Computed values

1. Li2GeWO6 (P4/m): WC calculated energy band gap 1.65 eV
2. ilmenite-type zinc metatitanate (#148), (11-20) plane strained biaxially by +1.2%: MACE-MPA-0 (machine-learned potential) E(ε) − E(0) 2.483 meV/atom, ⟨σ∥⟩ (tension positive) 3.019 GPa
3. rhombohedral BiFeO3 (R3c): r2SCAN (remark: doubtful) reciprocal of the direction-averaged inverse hole effective mass 1.357 m_e
4. Mo2Zr2C3N (R-3m): PET-MAD-S 1.6 (machine-learned potential) C44 101.7 GPa
5. monoclinic YSc6InN8 (yttrium scandium indium nitride) (#12): PET-MAD-S 1.6 (machine-learned potential) (remark: without LO-TO splitting) maximum zone-center phonon frequency (no LO-TO splitting) 638 cm⁻¹
6. trigonal intermetallic PtNi3Cu2Al4 (#156), (10-10) plane strained biaxially by -0.5%: PBEsol DOS within ~0.2 eV of EF 0.509 states/eV per atom, E(ε) − E(0) 0.539 meV/atom, ⟨σ∥⟩ (tension positive) -1.222 GPa
7. hexagonal ordered Hf0.5Zr0.5N (#187): PET-OMAD-S (machine-learned potential) V/N 11.5 Å3/atom
8. tetragonal ordered W0.75Mo0.25O3 (#107), (001) plane strained biaxially by -0.5%: PBEsol calculated energy band gap 0.34 eV
9. monoclinic Y2SiGeO7 (#8), uniaxially strained by -3% along [010]: LDA calculated lowest direct band-gap energy E_dir 4.392 eV
10. tetragonal intermetallic MnCoNiAl (#99): SevenNet-l3i5 (machine-learned potential) V/N 11.7 Å3/atom
11. MoNbS3Se, isolated sheet, uniaxially strained by +0.75% along a shortest lattice vector: r2SCAN+rVV10 DOS within ~0.2 eV of EF 0.409 states/eV per atom
12. Co3PtGeSi3 (R3), -2.4% biaxial strain in the (0001) plane: PET-MAD-S 1.6 (machine-learned potential) E(ε) − E(0) 9.949 meV/atom, ⟨σ∥⟩ (tension positive) -5.982 GPa
13. WMo3 (P2/m), +3% biaxial strain in the (001) plane: SCAN DOS within ~0.2 eV of EF 0.536 states/eV per atom
14. tetragonal barium titanate, under 4 GPa: PW91 calculated energy band gap 1.81 eV [experimental value: BaTiO3 (tetragonal, P4mm) at ambient pressure: band gap = 3.3 eV]
15. NbTi3O8 (C2/m), -1.2% uniaxial strain along [100]: MACE-MPA-0 (machine-learned potential) V/N 11.1 Å3/atom
16. tetragonal Cu2PbTiO4 (copper lead titanium oxide) (#119), under 20 GPa: PET-OMat-S (machine-learned potential) V/N 11.6 Å3/atom
17. tetragonal intermetallic FeCo6Pt (#123), (110) plane strained biaxially by -1.5%: PET-OMat-S (machine-learned potential) V/N 11.3 Å3/atom
18. tetragonal HfTaC2 (hafnium tantalum carbide) (#115), (100) plane strained biaxially by +1%: PET-OMat-S (machine-learned potential) E(ε) − E(0) 2.695 meV/atom, ⟨σ∥⟩ (tension positive) 2.893 GPa
19. AlB7N8 (P-6m2), at 6 GPa: PET-OMat-S+D3(BJ) (machine-learned potential) V/N 8.8 Å3/atom
20. hexagonal TaWS4 (tantalum tungsten sulfide) (#187), under 1 GPa: LDA DOS within ~0.2 eV of EF 0.391 states/eV per atom
21. orthorhombic Pb3ZrTi2O9 (lead zirconium titanium oxide) (#25), (001) plane strained biaxially by -0.5%: PET-MAD-S 1.6 (machine-learned potential) E(ε) − E(0) 0.371 meV/atom, ⟨σ∥⟩ (tension positive) -0.865 GPa
22. monoclinic H4MnO2BrCl (#8), uniaxially strained by +0.5% along [010]: HSE06 largest local spin magnetic moment μ_spin 4.599 μB
23. orthorhombic ordered In0.25Al0.75P0.5As0.5 (#24): PBEsol formation enthalpy -0.42 eV per atom
24. hexagonal TlCr3TaO9 (thallium chromium tantalum oxide) (#188): PBE+U a 7.210 angstrom, unit-cell parameter c 10.51 angstrom
25. orthorhombic titanium orthosilicate (TiSiO4) (#65), in the unit cell of SnSiO4: GW (G0W0 from PBE) calculated lowest direct band-gap energy E_dir 2.631 eV
26. tetragonal Nb5ZrCN5 (#99): r2SCAN calculated energy band gap 0.00 eV
27. rhombohedral PbCdSeTe (#160): revTPSS calculated energy band gap 0.89 eV
28. tetragonal lutetium niobate (LuNbO4) (#115), under 8 GPa: r2SCAN a 3.516 angstrom, unit-cell parameter c 5.234 angstrom, ρ 8.517 g/cm3, average distance from each atom to its closest neighbor 2.065 angstrom, shortest Nb–X distance (X in the first shell) 2.002 angstrom, longest Nb–neighbour distance in the first coordination sphere 2.002 angstrom
29. ferroelectric lithium tantalate (#161), (0001) plane strained biaxially by +1.2%: GLLB-SC (remark: doubtful) reciprocal of the direction-averaged inverse hole effective mass 2.455 m_e
30. In2PAs (P3m1), -1% uniaxial strain along [0001]: PET-OMat-S (machine-learned potential) V/N 27.9 Å3/atom
31. Sn3Pb3C4Ge2 (P3m1), at 3 GPa: rev-vdW-DF2 V/N 20.9 Å3/atom
32. NiAs-type PtSb (P63/mmc): PBEsol V/N 20.6 Å3/atom [experimental value: volume = 20.10 Å³/atom (diffraction)]